First-principles data

Crystal	Space group	Theory	Computed energy band gap [eV]	experiment
ZnAu2SnSe4	I-4	HSE06	0.00	-
tetragonal As4 Cd1 Ge2 Zn1	No. 82	vdW-DF-cx	0.00	-
monoclinic Ca2 Nb2 O7	No. 12	r2SCAN	4.60	Ca2 Nb2 O7 (phase not stated): band gap 4.3 eV (powder)
monoclinic Cd1 Mg2 Se3	No. 9	an optimally tuned hybrid with spin-orbit coupling	3.65	-
tetragonal As4 Cd1 Ge1 In2	No. 121	r2SCAN+rVV10	0.14	-
HgAu2SnTeS3	Cm	HSE06	0.34	-
rock salt SrTe	-	HSE06	2.44	smallest direct gap 3.6 eV (optical spectroscopy)
Ag2MoO4	Fd-3m	DD-r2SCANH with spin-orbit coupling	4.18	optical gap 3.38 eV (the highest of five samples, the lowest being 3.30 eV, at an unstated temperature, by diffuse reflectance, on a powder)
orthorhombic Se1 Te1 Y1	No. 63	r2SCAN+rVV10	0.00	-
triclinic K5 Na3 Nb3 O24 Ta5	No. 1	HSE06	3.59	-
hexagonal H1 I2 La1	No. 194	HSE06+D3	3.92	-
monoclinic Cl2 S3 Tl8	No. 12	HSE06	1.12	-
BaBPO5	P3221	HSE06	7.53	-
Ag2BeGeO4	Pc	HSE06	2.32	-
monoclinic Ga1 P1 S2 Se2	No. 14	r2SCAN	2.08	-
Rb4TiO4	P-1	r2SCAN	3.43	-